Crystal; Space group; Case; Theory; Magnetic moment per atom [Bohr magnetons per atom]; measured
B20 MnSi; P213, no. 198; biaxially strained by -2.4% in the (001) plane; DFT (PBE); 0.45; unstrained MnSi (cubic B20, P213): saturation moment per atom 0.2 μB (single crystal, SQUID magnetometry)